{"compound": "Li₃In", "space_group": "Fm-3m, No. 225", "system": "fixed Li₃Hg cell", "method": "revPBE", "K0 [GPa]": 39}
{"compound": "B3 BeTe", "method": "DFT (PBE)", "remark": "doubtful", "K0 [GPa]": 138, "lab value": "bulk modulus 66.8 GPa"}
{"compound": "YAs3O8", "space_group": "Cm", "method": "MACE-MPA-0 (machine-learned potential)", "K0 [GPa]": 71}
{"compound": "Ga₃NPAs", "space_group": "P3m1, No. 156", "system": "fixed Al₃NPAs cell", "method": "PET-OMAD-S (machine-learned potential)", "K0 [GPa]": 95}
{"compound": "wurtzite InP", "space_group": "P6₃mc, No. 186", "method": "PW91", "K0 [GPa]": 59, "lab value": "InP (F-43m): bulk modulus 71.1 GPa"}
{"compound": "ZrTa₂N₃", "space_group": "P-3m1, No. 164", "method": "PET-OMAD-S (machine-learned potential)", "K0 [GPa]": 289}
{"compound": "In₂AlN₃", "space_group": "Immm, No. 71", "method": "DFT-LDA", "K0 [GPa]": 208}
{"compound": "HfSi₅C₆", "space_group": "P3m1, No. 156", "method": "GFN1-xTB (tight binding)", "K0 [GPa]": 176}
{"compound": "HInO₂", "space_group": "Pmn2₁, No. 31", "method": "DFT (PBE)", "K0 [GPa]": 114}
{"compound": "TiMoN₂", "space_group": "P-6, No. 174", "method": "PET-OMat-S (machine-learned potential)", "K0 [GPa]": 267}
{"compound": "SrMnPb2", "space_group": "I4/mmm", "method": "MACE-MPA-0 (machine-learned potential)", "remark": "not the ground state", "K0 [GPa]": 24}
{"compound": "TaNb₃As₂P₂", "space_group": "Cm, No. 8", "method": "DFT (PBE)", "K0 [GPa]": 177}